Calculated properties

Q: What does G0W0@r2SCAN give for orthorhombic RbCuZrSe<sub>3</sub> in Cmcm, orthorhombic (r2SCAN+rVV10 optimized structure)?
A: The calculated band gap is 1.16 eV.
When it is measured, the band gap is 0.95 eV (diffuse reflectance).

Q: What does DFT (r2SCAN) give for the 193Ir Mössbauer resonance in tetragonal LaZrIr in P4/nmm, tetragonal?
A: The Ir Mössbauer ΔE<sub>Q</sub> is 3.13 mm/s, the principal component of the electric field gradient at the iridium site is 20.3 ×10²¹ V/m² and the electric field gradient asymmetry η at the iridium nucleus is 0.00.

Q: What does DFT (r2SCAN) give for orthorhombic ZnBiP<sub>14</sub> in Pnma, orthorhombic?
A: The hull distance is 46 meV/atom.

Q: What does r2SCAN+rVV10 give for HgSbI in C2/m?
A: The principal component of the electric field gradient at the mercury site is -30.7 ×10²¹ V/m², the electric field gradient asymmetry η at the mercury nucleus is 0.86, the Hg quadrupolar coupling constant C<sub>Q</sub> (absolute value) is 287 MHz and the highest nuclear quadrupole resonance frequency of mercury is 160 MHz.

Q: What does DFT (r2SCAN) give for monoclinic Cr<sub>3</sub>Sn<sub>2</sub>Se<sub>8</sub> in C2/m, monoclinic?
A: The √⟨u_a²⟩ of Cr at 298 K is 0.085 Å, the RMS atomic displacement (Cr, b axis, 298 K) is 0.085 Å, the 298 K rms displacement ⟨u_c²⟩^(1/2) of chromium atoms is 0.095 Å, the √⟨u_a²⟩ of Sn at 298 K is 0.092 Å, the RMS atomic displacement (Sn, b axis, 298 K) is 0.096 Å and the 298 K rms displacement ⟨u_c²⟩^(1/2) of tin atoms is 0.115 Å.

Task: estimate the r2SCAN+rVV10 result for Cc BiScO3(010) on F-43m BAs(110).
Answer: interfacial dipole energy -1.75 eV

Task: estimate the DFT (r2SCAN) result for non-crystalline W-Ta (21 at.% Ta, balance W) (remark: a learned potential made the glass; the density missed its lab check).
Answer: Young's modulus 180.208 GPa

Task: estimate the r2SCAN with HSE06 band edges result for Mn replacing In in orthorhombic ordered In<sub>0.5</sub>Al<sub>0.5</sub>N in Pmc2<sub>1</sub>, orthorhombic (in equilibrium with the competing phases the host would decompose into).
Answer: defect formation energy E^f for a mid-gap Fermi level 1.07 eV